compound, space group, lab value, theory, result
Nd2Ni7P4, Pmn21, volume 13.91 Å³/atom (diffraction), r²SCAN, volume 13.8 Å³/atom
LiNbO3-type magnesium metastannate, -, -, r²SCAN, "electrons per atom (filled shells, Sn 5s) 0.7; band centre from the valence band top (filled shells, Sn 5s) -6.00 eV; electrons per atom (filled shells, Sn 5p) 0.9; band centre from the valence band top (filled shells, Sn 5p) -3.35 eV; electrons per atom (filled shells, O 2p) 5.2; band centre from the valence band top (filled shells, O 2p) -1.72 eV"
KO3 (potassium ozonide), No. 140, -, r²SCAN, electron density of states mass 19 m_e; effective density of conduction states at 300 K 2.2e+21 per cm³; distance to the next conduction band of its spin 0.00 eV; hole density of states mass 30 m_e; effective density of valence states at 300 K 4e+21 per cm³; distance to the next valence band of its spin 0.01 eV
M-fergusonite thulium orthoniobate, -, -, r²SCAN, electron density of states mass 3.7 m_e; effective density of conduction states at 300 K 1.8e+20 per cm³; distance to the next conduction band 0.00 eV; hole mass 2.4 m_e; hole density of states mass 3.0 m_e; effective density of valence states at 300 K 1.3e+20 per cm³
YAg5, F-43m, -, r²SCAN, absorption of a small sphere in water (400 to 700 nm) 27 μm²/μm³; absorption of a small sphere in water (700 to 1350 nm) 5.6 μm²/μm³
BaMg2PdAl, P4/mmm, -, r²SCAN, mean Bader basin volume (Ba) 31.6 Å³; mean Bader basin volume (Mg) 11.5 Å³; mean Bader basin volume (Pd) 53.1 Å³; mean Bader basin volume (Al) 21.0 Å³
HgSnS, No. 156, -, r2SCAN+rVV10, bulk modulus 20 GPa
LaAlF6, No. 225, -, r²SCAN, "electrons per atom (filled shells, La 5d) 0.8; band centre from the valence band top (filled shells, La 5d) -1.90 eV; electrons per atom (filled shells, La 4f) 0.2; band centre from the valence band top (filled shells, La 4f) -1.30 eV; electrons per atom (filled shells, Al 3p) 0.5; band centre from the valence band top (filled shells, Al 3p) -2.73 eV"
Sc2InP, No. 166, -, r²SCAN, states at the Fermi level per eV per atom of its element (Sc 3d) 0.68; states at the Fermi level per eV per atom of its element (In 5s) 0.029; states at the Fermi level per eV per atom of its element (In 5p) 0.43; states at the Fermi level per eV per atom of its element (P 3p) 0.044
YInTeO6, No. 163, -, r²SCAN, nearest neighbours (Te–O) 1.93 Å; nearest neighbours (In–O) 2.16 Å; nearest neighbours (Y–O) 2.30 Å
VRu2Ir, No. 1, -, r²SCAN, mean Bader charge (V) 1.22 e; mean Bader charge (Ru) -0.26 e; mean Bader charge (Ir) -0.70 e
Rh2GeSi, No. 11, -, r²SCAN, mean interband ε2 from 800 to 2500 nm 11